Simulation summary

Co2FeAl (space group Fm-3m), +1.5% uniaxial strain along [001]
functional: DFT (PBE)
mean magnitude of the group velocity on the Fermi surface: 6.349 10⁵ m/s
max. atomic spin moment ms: 2.744 μ_B
strain energy Es: 1.059 meV per atom
longitudinal stress in uniaxial tension (+) or compression (−): 2.220 GPa
expt.: CoFe0.5Al0.5 (Pm-3m): ordered moment 2.68 μB (film, 10 nm, for Fe, 300 K, XMCD sum rules)

tetragonal ScCu2 (space group I4/mmm, #139)
functional: DFT (PBEsol)
formation enthalpy: -0.2 eV/atom